Crystal & Space group & Theory & Highest phonon at Γ without the LO shift by a learned potential [cm⁻¹] & Lowest phonon among the waves that double the cell (negative if imaginary) by a learned potential [cm⁻¹] & Top of the phonon spectrum by a learned potential [cm⁻¹] & Mean phonon frequency by a learned potential [cm⁻¹] & Ratio of the lowest phonon gap's upper edge to its lower (1 if there is no gap) by a learned potential & Zero-point energy by a learned potential [meV per atom] & experiment \\
\hline
calcium sulphate & P21/c, monoclinic & a learned potential, harmonic, on a structure that the potential relaxed and DFT didn't & 1219 & 27 & 1267 & 495 & 1.15 & 92.1 & CaSO4 (Cmcm): highest zone-centre phonon 1160 cm⁻¹ (Raman) \\